evGW@r²SCAN run on ordered Si0.4375Ge0.5625 in P3m1 finished: computed direct band gap = 1.051 eV
DFT-PBEsol run on TeO2 (tellurium(IV) oxide) in C2, biaxial ε_∥ = +1.5%, (100) plane (remark: doubtful: it relaxed to a cell whose proportions differ from the given one's by over 8%; without LO-TO splitting) finished: highest Γ-point phonon frequency = 710 cm^-1 [measured: unstrained TeO2 (alpha-TeO2 tetragonal, P41212): highest zone-centre phonon = 784 cm⁻¹ (single crystal, polarized Raman)]
GFN1-xTB (tight binding) run on B2AsP in Cm finished: cell volume per atom = 12.5 Å³/atom
DFT-HSE06 run on MgScIrRh in F-43m finished: electronic density of states near the Fermi level (within about 0.2 eV) = 0.302 states/eV per atom, ⟨v_F⟩ = 10.30 10⁵ m/s
DFT-PBEsol run on Al2HfZn3 in P4/mmm finished: c-axis resistivity–mean free path product = 34.39 10⁻¹⁶ Ω m²
DFT-PBEsol run on Mg3BN3 in P63/mmc, -1% biaxial strain in the (0001) plane finished: cell volume per atom = 12.2 Å³/atom [measured: unstrained Mg3BN3 (P63/mmc): volume = 12.46 Å³/atom (diffraction)]
DFT-r2SCAN run on ordered Ta0.25Nb1.75Mo in I4/mmm finished: electronic density of states near the Fermi level (within about 0.4 eV) = 0.934 states/eV per atom, maximum zone-centre phonon frequency ω_max of the modelled cell = 248.3 cm^-1, ΔE_mix vs. P4/mmm Ta2Mo and P4/mmm Nb2Mo = 5.052 meV atom⁻¹
SG4 run on Ag2Sc2SSe3 in C2 finished: cell volume per atom = 25.1 Å³/atom